Calculations on Pb₂SnS₃(001) surface in #71 (12.4 Å film) with HSEsol yield an ionization potential of 4.25 eV.
Calculations on the Sc_Ca defect in HgCaGeSb₂ in #187 (25% Sc) with DFT-LDA yield a density of states within about 0.4 eV of the Fermi level of 0.413 states/eV per atom.
With r2SCAN+D3(BJ), we obtain for a 2D sheet of lanthanum iodide (LaI₃) in #148 (1 layer) an ionization potential of 7.15 eV.
Calculations on TiCs₂BrICl₄(100) surface in #107 (7.4 Å film) with DFT-LDA yield a mean distance to the nearest neighbour of 2.628 Å, a distance between the film's outermost nuclei of 6.829 Å and a shortest distance between two atoms of 2.270 Å.
With DFT (PBE), we obtain for SnCuAg₂(100) surface in #31 (6.9 Å film) (remark: doubtful: it includes the strain energy of another functional's geometry) a surface energy of 0.62 J/m².
Calculations on the Ga_Ge defect (3-fold site) in Cr₃Ge₂ in #187 (1 in 12) with DFT (PBEsol) yield a density of states within about 0.4 eV of the Fermi level of 0.729 states/eV per atom.
Calculations on the V_Sc⁰ defect in InSc₄N₅ in #87 (30-atom cell, from the pure elements) with MACE-MPA-0+D3(BJ) (machine-learned potential) yield a formation energy of 8.28 eV.
Calculations on HgNa₂O₂ in #139 with DFT (PBE) yield a formation energy of -1.07 eV per atom.
Calculations on CdZn5S3Se3 in P3m1 with DFT (r2SCAN) yield a computed widest gap near the Fermi level of 1.341 eV and a computed gap between filled and empty levels of 1.341 eV.
Calculations on AuPd in #166 with SCAN (remark: doubtful) yield a density of states within about 0.4 eV of the Fermi level of 0.629 states/eV per atom.
In the lab, CaB6 (Pm-3m) shows a volume of 10.21 Å³/atom (diffraction). Calculations on calcium hexaboride (CaB₆) in #221 with DFT (r2SCAN) yield a volume of 10.1 Å³ per atom.
With MACE-MPA-0 (machine-learned potential), we obtain for CuPt-ordered AlGaAs₂(112̄0) surface (8.0 Å film) a surface energy of 0.61 J/m².
Calculations on W₂S₃Se in #156 with DFT (PBE) yield a computed widest gap near the Fermi level of 0.821 eV and a computed gap between filled and empty levels of 0.821 eV.
Calculations on InSb3Te6 in Cm with r2SCAN+D3(BJ) yield a lattice constant a of 7.410 Å, a lattice constant b of 4.278 Å and a lattice constant c of 20.55 Å.
With HSE06@PBE, we obtain for Ga₂AlIn₃N₆ in #8 a computed band gap of 1.62 eV.
Calculations on the W_Mo defect in NbMoTe₄ in #187 (1 in 4) with DFT-LDA yield a density of states within about 0.4 eV of the Fermi level of 0.458 states/eV per atom.